Computed values

compound; space group; case; method; magnetic moment [μ_B/atom]; lab value
MnPtGa; P6₃/mmc; +1% [11̄00] uniaxial strain; PBEsol; 1.13; unstrained MnPtGa (P63/mmc): saturation moment per atom = 1.1 μB (single crystal, 2 K, SQUID-VSM magnetometry)